First-principles data

At the hybrid DFT (HSE06) level, BaSbO3 (space group Fm-3m, #225) shows a calculated minimum vertical gap between the valence and conduction bands of 2.70 eV. As measured, it has a smallest direct gap of 2.54 eV (breathing-distorted cubic perovskite, powder, 300 K, diffuse reflectance spectroscopy).